First-principles data

FeGa₃ (space group P4₂/mnm, tetragonal), at the r²SCAN equilibrium geometry by HSE06 with spin-orbit coupling => calculated Eg (direct) 1.50 eV
2H-MoSe₂, at the r2SCAN+D4 geometry by r2SCAN (remark: of the electrons alone, at long wavelengths) => optical index n 3.60, refractive index anisotropy (Δn) 1.46; vs experimental value: refractive index 4.8 (2H, at 630 nm, Kramers-Kronig reflectivity), size of the birefringence 1.44 (layered, uniaxial, at 1550 nm, optically negative, spectroscopic ellipsometry)
CsHO (space group Cmc2₁, orthorhombic) by LAK => V/N 18.9 Å^3/atom
HoIr (space group Pm-3m) by r2SCAN+rVV10 => V/N 19.2 Å^3/atom; vs experimental value: volume 19.36 Å³/atom (diffraction)
β-FeSi₂ by PBE+D3 => Fe spin moment 0.00 Bohr magnetons
rock-salt NbC (space group Fm-3m) by AM05 => net magnetization 0.00 μ_B/atom
MnP-type PdGe (space group Pnma) by vdW-DF3-opt2 => a-axis length 5.803 Å, lattice parameter b 3.574 Å, unit-cell parameter c 6.265 Å; vs experimental value: a = 5.782, b = 3.481, c = 6.259 Å (diffraction, on the paper's own axes)
hexagonal B₂Ta by rev-vdW-DF2 => formation energy from the elements -0.66 eV atom⁻¹; vs experimental value: formation enthalpy -188.7 kJ/mol, or -0.6519 eV/atom (298 K, fluorine bomb calorimetry)
half-Heusler CoSbZr (space group F4̄3m, cubic) by HSE06+D3 => Debye temperature TD 438 K; vs experimental value: Debye temperature 392 K (polycrystal, from elastic constants, from speeds of sound)
B₆Ba (space group Pm3̄m, cubic) by HSE06+D3 => elastic tensor component C33 428 GPa, elastic tensor component C44 120 GPa, elastic tensor component C66 120 GPa
AlCV₂ MAX phase (space group P6₃/mmc, hexagonal) by RPBE => a-axis length 2.924 Å, unit-cell parameter c 13.225 Å; vs experimental value: a = 2.91, c = 13.1 Å (MAX phase, single crystal)
GaInO₃ II by PBEsol => calculated Eg (direct) 1.76 eV; vs experimental value: GaInO3 (β-Ga2O3 type, C2/m): band gap 3.3 eV (approximate)
K₂O₄W (space group C2/m, monoclinic) by PBE0 => a-axis length 12.455 Å, lattice parameter b 6.198 Å, unit-cell parameter c 7.609 Å, β 116.23 degrees; vs experimental value: a = 12.39, b = 6.105, c = 7.56 Å (crystal structure determination, on the paper's own axes)
BaGa4Se7 (space group Pc) by r2SCAN => formation energy from the elements -1.03 eV atom⁻¹
Ti5Si3 (space group P63/mcm) by PBE0 => elastic tensor component C33 320 GPa, elastic tensor component C44 114 GPa, elastic tensor component C66 95.1 GPa; vs experimental value: C33 268 GPa (hexagonal Ti5Si3, 298 K), C44 93 GPa (hexagonal Ti5Si3, 298 K), C66 89.3 GPa (single crystal, rectangular parallelepiped resonance)
rock-salt LaTe (space group Fm-3m) by r2SCANh => elastic tensor component C33 150 GPa, elastic tensor component C44 9.2 GPa, elastic tensor component C66 9.2 GPa